Within PET-OMat-S (machine-learned potential), HfTaC₂ (space group P4/mmm) is found to have a shear modulus (Hill average) of 193.1 GPa, a Young's modulus (Hill average) of 468.2 GPa, an elastic constant C11 of 515.8 GPa, an elastic constant C12 of 181.9 GPa, an elastic constant C13 of 111.8 GPa and an elastic constant C33 of 598.0 GPa. In experiments on HfTaC2 (alloy, Fm-3m), the Young's modulus is 523.8 GPa.